Formula & Symmetry & System & Method & Result & expt. \\
\hline
Sr4SbAsBr2 & I-4m2 & - & SOGGA & vL (polycrystal) 3.517 km s⁻¹; transverse elastic wave velocity in the polycrystal 2.063 km s⁻¹; θD from elastic constants 212.3 K & - \\
Ti8C4NO3 & R-3m & - & PBEsol & density of electronic states g(E) within roughly 0.4 eV on either side of the Fermi level 0.374 states/eV per atom & - \\
Hf4N2SZn & P-6m2 & - & r2SCAN & density of electronic states g(E) within roughly 0.4 eV on either side of the Fermi level 0.287 states/eV per atom & - \\
CoNi5(110) & P4/mmm & thickness t = 6.9 Å & PBEsol & density of electronic states g(E) within roughly 0.2 eV on either side of the Fermi level 1.511 states/eV per atom; spin polarization near the Fermi level -79.83 %; largest local magnetic moment (spin contribution) 1.898 μB & - \\
Ag2F4Pd & - & slab model of the (010) surface, around 9 Å in thickness, indices relative to the ordered structure's axes, outermost F exchanged for H & HSE06 & ionisation energy 6.4 eV & - \\
InPS3Se & P1 & O atom occupying a S lattice site (site 2 of 3), site fraction 1/18 & HSE06 & cell parameter a 5.848 Å; b lattice parameter 5.896 Å; unit cell dimension c 6.095 Å; mean dopant–nearest-neighbour distance 1.535 Å; volumetric strain based on volume per atom -0.835 % & - \\
Al2GaPSb2(100) & Imm2 & thickness t = 8.4 Å & r2SCAN & EA 4.0 eV & - \\
Mg2O7Zn5 & Imm2 & neutral Zn-site vacancy (site 1 of 3), simulation box of 28 atoms & r2SCAN & total spin magnetic moment of the cell 2 μB; largest local magnetic moment (spin contribution) 0.381 μB & - \\
AgAlO2 & Pna21 & - & r2SCAN+D3(BJ)-ATM & atomic volume 13 Å^3/atom & volume 12.73 Å³/atom (diffraction) \\
Ti5NbZn6 & Immm & - & MACE-MPA-0 (machine-learned potential) & G_Hill 54.70 GPa; VRH Young's modulus 143.2 GPa; Hill-averaged Poisson ratio 0.309; vL (polycrystal) 5.557 km s⁻¹; transverse elastic wave velocity in the polycrystal 2.923 km s⁻¹; θD from elastic constants 389.0 K & - \\
Ti3Nb3GeSi2 & P-62m & - & LDA (VWN) & density of electronic states g(E) within roughly 0.4 eV on either side of the Fermi level 0.785 states/eV per atom & - \\
HfNb2Sn(100) & P21/m & thickness t = 4.2 Å & r2SCAN & calculated band gap Eg 0.0 eV & - \\